DFT results

## BaLaGaO4 (P212121, #19)
r²SCAN results
volume: 15 Å³ per atom
experiment: volume = 15.42 Å³/atom (diffraction)

## Ag2HfTeO6 (R3, #146)
r²SCAN results
formation energy: -1.6 eV per atom

## rhombohedral perovskite BiAlO3
HSE06 results
calculated least direct gap: 4.08 eV

## MnCo (Pm-3m, #221)
r²SCAN results
energy of the cheapest swap of two unlike atoms: -0.43 eV

## La5PdSe4 (I4/m, #87)
r²SCAN results
magnetic moment: 0.0 μB per atom

## KAlTe2 (I4/mcm)
r²SCAN+rVV10 results
formation energy: -1.0 eV per atom

## SrCu2O2(100) surface (I41/amd, #141)
r²SCAN results
surface energy: 0.7 J/m²

## ordered CuIn0.5Ga0.5TeSe (C2, #5)
r²SCAN+rVV10 results
shear modulus: 25 GPa
Young's modulus: 66 GPa

## CdBe4Te5 (I-4, #82)
r²SCAN with spin-orbit coupling results
split-off energy of the valence edge in r2SCAN: 0.902 eV
spin splitting at the valence edge in r2SCAN: 0.000 meV
linear coefficient of the valence edge's spin splitting in r2SCAN: 0.11 eV Å
share of Rashba's pattern in the valence edge's spins in r2SCAN: 0.00 %
share of the valence edge's spins on one axis in r2SCAN: 50 %

## Y2Ta3Si4 (P21/c, #14)
r²SCAN results
density: 8.65 g/cm³
energy above competing phases: -43 meV/atom
cohesive energy: 6.45 eV/atom
states at Fermi level: 0.42 per eV per atom

## Ag16Cd8PtSi7O32 (P1, #1)
r²SCAN results
calculated band gap: 0.5 eV

## NdPd2As2 (I4/mmm, #139)
r²SCAN results
density: 8.83 g/cm³
energy above competing phases: 36 meV/atom
states at Fermi level: 0.28 per eV per atom

## LiTi4N5(001) surface (I4/m, #87)
r²SCAN results
surface energy: 1.3 J/m²

## CuNiS2 (Cmc21, #36)
r²SCAN+rVV10 results
magnetic moment: 0.0 μB per atom

## Mn2Ti3O8 (C2/m, #12), neutral missing O atom
r²SCAN results
change of the net moment by a vacancy: 0.25 μB

## AcPt2In (Pnma, #62)
r²SCAN results
density: 12.78 g/cm³
energy above competing phases: -27 meV/atom
cohesive energy: 5.37 eV/atom
states at Fermi level: 0.57 per eV per atom

## Ba2Sb2S5 (Pca21, #29)
HSE06 results
calculated band gap: 1.8 eV

## BeAl2SiN4 (I-4, #82)
HSE06+D3 results
volume: 9 Å³ per atom

## Rb2CuTaTe4 (Fddd, #70), neutral missing Te atom, Te-rich chemical potentials
r²SCAN+rVV10 results
formation energy: 3.1 eV

## In2TeSe4 (I4/m, #87)
DD-r²SCANH with spin-orbit coupling results
excess of the least direct gap over the band gap by DD-r2SCANH: 0.15 eV

## rock-salt MgS (Fm-3m, #225)
r²SCAN+rVV10 results
shear modulus: 59 GPa
Young's modulus: 143 GPa

## RbBaAg2Te4 (I4mm, #107)
r²SCAN results
energy of the cheapest swap of two unlike atoms: 0.11 eV

## Zn2GaPN4 (Pmn21, #31)
r²SCAN results
formation energy: -0.6 eV per atom

## Sr7Co6O19 (P2/c, #13)
r²SCAN results
remark: the magnetic order is undecided
magnetic moment: 0.2 μB per atom